formula  space group  functional  remark  highest zone-center phonon [cm⁻¹]  measured
NaB2F7  C2/c, #15  r²SCAN+rVV10  without LO-TO splitting  1224  -
cesium zirconium oxide Cs2ZrO3  Cmcm, #63  r²SCAN+rVV10  without LO-TO splitting  708  -
CdIn2Te4  I4/m  r²SCAN+rVV10  without LO-TO splitting  192  CdIn2Te4 (I-42m): highest zone-centre phonon = 169 cm⁻¹ (infrared reflectivity)
KNO  P21/c, #14  r2SCAN  without LO-TO splitting  1360  -